According to GGA-PBEsol, antifluorite lithium sulfide (+3% biaxial strain in the (110) plane, other dimensions held) (remark: doubtful) has a mean distance to the nearest neighbour of 2.476 Å, a shortest distance from Li to its first shell of neighbours of 2.476 Å and a longest distance from Li to its first shell of neighbours of 2.516 Å.

At the HSE06@PBE level, potassium iodide (KI) (space group No. 225) (at 4 GPa) shows a calculated band gap of 5.4 eV. Experiment gives KI (rocksalt, Fm-3m) at ambient pressure a band gap of 6.2 eV.